Benchmark for C5H6ClNO5 (P-1)

Volume
- lab: 10.56 Å³/atom (291 K, diffraction)
- calculated, r²SCAN+rVV10: 9.64 Å³/atom